DFT results

Y$_{2}$AlSi$_{2}$ (C2/m); DFT-PBEsol; volume 20 Å³/atom; vs expt.: Y2AlSi2 (Immm): volume 20.17 Å³/atom (diffraction)
SrAl$_{2}$O$_{4}$ (P6$_{3}$22); hybrid DFT (HSE06); energy of formation -3.1 eV/atom; vs expt.: SrAl2O4 (P21): formation enthalpy -2338.9 kJ/mol (298 K)
tetragonal Cs4OBrI (#107); hybrid DFT (HSE06); mean electron mass 0.39 m_e
Na$_{2}$PtI$_{6}$ (R-3); PET-OMat-S+D3(BJ) (machine-learned potential); shear modulus (Hill average) 8.56 GPa; Young's modulus (Hill average) 22.10 GPa; elastic constant C11 31.87 GPa; elastic constant C12 13.35 GPa; elastic constant C13 11.88 GPa; elastic constant C33 22.84 GPa
NaBeSb (P4/nmm); DFT-PBEsol; volume 21 Å³/atom; vs expt.: NaBeSb (P63/mmc): volume 23.10 Å³/atom (diffraction)
delta-Sb$_{2}$Te, under biaxial strain of +3% in the (0001) plane; DFT (LDA); lowest optical phonon at the zone centre (negative if imaginary) 35.15 cm⁻¹
CsYTeSe (R3m); DFT-PBEsol (remark: without LO-TO splitting); top optical phonon 191 cm-1
LiAgPb$_{2}$Br$_{6}$ (R3); DFT-PBEsol; volume 30 Å³/atom